DFT results

According to B3LYP, hexagonal UB<sub>2</sub> (uranium diboride) (space group No. 191) has a U spin moment of 1.18 Bohr magnetons.
At the MS2 level, monoclinic Cu<sub>2</sub>O(SO<sub>4</sub>) (copper oxysulfate) (space group No. 12) shows a theoretical energy band gap of 0.96 eV.
According to QSGW with the vertex, antifluorite magnesium silicide (structure relaxed at the r²SCAN level) has a theoretical energy band gap of 0.76 eV. Experimentally, it has a band gap of 0.77 eV (antifluorite, 0 K, indirect).
According to DFT (PBEsol), orthorhombic AgTe (silver telluride) (space group No. 62) has a cell volume per atom of 25.0 Å^3/atom. In the lab, it shows a volume of 25.74 Å³/atom (diffraction).
At the DFT (PBE) level, monoclinic Hg<sub>2</sub>SO<sub>4</sub> (mercury(I) sulfate) (space group No. 13) shows a formation enthalpy of -0.94 eV/atom. In the lab, Hg2SO4 (P2/c) shows a formation enthalpy of -741.99 kJ/mol (298 K).
At the r2SCAN with independent particles and G0W0's gap, at long wavelengths level, perovskite potassium zinc fluoride (structure relaxed at the r²SCAN level) shows a refractive index of 1.43 and a refractive index anisotropy (Δn) of 0.000. Measurements on KZnF3 (Pm-3m) find a refractive index of 1.53 (at 589 nm).
At the vdW-DF2 level, orthorhombic bismuth tantalate shows an a-axis length of 5.838 angstrom, a b-axis lattice constant of 12.074 angstrom and a lattice constant c of 5.112 angstrom. As measured, it has a = 5.638, b = 11.773, c = 4.961 Å (diffraction, on the paper's own axes).
According to DFT (r2SCAN), monoclinic CdGe<sub>2</sub>Na<sub>2</sub>S<sub>6</sub> (space group No. 9) has a formation enthalpy of -0.82 eV/atom.
According to DFT (r2SCAN), PdGa (space group P213) has an a-axis length of 4.905 angstrom. As measured, PdGa (P213) has a = 4.896 Å (cubic P2_13, single crystal, single-crystal X-ray diffraction).
At the vdW-DF3-opt2 level, cubic Laves phase Al<sub>2</sub>Ca shows a formation enthalpy of -0.37 eV/atom. Experiment gives Al2Ca (Fd-3m) a formation enthalpy of -100 kJ/mol, or -0.346 eV/atom.
At the DFT (r2SCAN) level, CsCl-type TlBr (space group Pm-3m) shows an isotropic shear modulus of 10.2 GPa, an E<sub>iso</sub> of 27.0 GPa, a Poisson's ratio of a randomly oriented polycrystal of 0.317, an elastic constant C<sub>11</sub> of 42.2 GPa, an elastic constant C<sub>12</sub> of 15.8 GPa and an elastic constant C<sub>13</sub> of 15.8 GPa. In the lab, it shows a shear modulus of 8.8 GPa, a Young's modulus of 24 GPa, a Poisson's ratio of 0.33, a C11 of 37.6 GPa (cubic, single crystal, 298 K) and a C12 of 14.58 GPa (cubic, single crystal, 298 K).
According to r2SCAN+D4, trigonal SrBi<sub>2</sub>O<sub>6</sub> (strontium bismuth oxide) (space group No. 162) has a cell volume per atom of 15.8 Å^3/atom. As measured, it has a volume of 15.77 Å³/atom (diffraction).
According to revTPSS, rock-salt silver bromide has a formation enthalpy of -0.23 eV/atom. When AgBr (Fm-3m) is measured, the formation enthalpy is -100.4 kJ/mol (298.15 K).
At the G₀W₀@HSE06 level, Cs2SnI6 (space group Fm-3m) (on the r2SCAN+rVV10 structure) shows a theoretical minimum vertical gap between the valence and conduction bands of 1.77 eV.
At the RPBE level, cubic LaTi<sub>2</sub>Al<sub>20</sub> intermetallic (space group No. 227) shows an a-axis length of 14.854 angstrom. In the lab, it shows a = 14.771 Å (298 K, diffraction).
At the PBE+D3 level, Ba3V4O13 (space group C2/c) shows an a-axis length of 15.903 angstrom, a b-axis lattice constant of 8.884 angstrom, a lattice constant c of 10.253 angstrom and a β of 111.00 degrees. As measured, it has a = 16.107, b = 8.949, c = 10.171 Å (powder XRD, on the paper's own axes).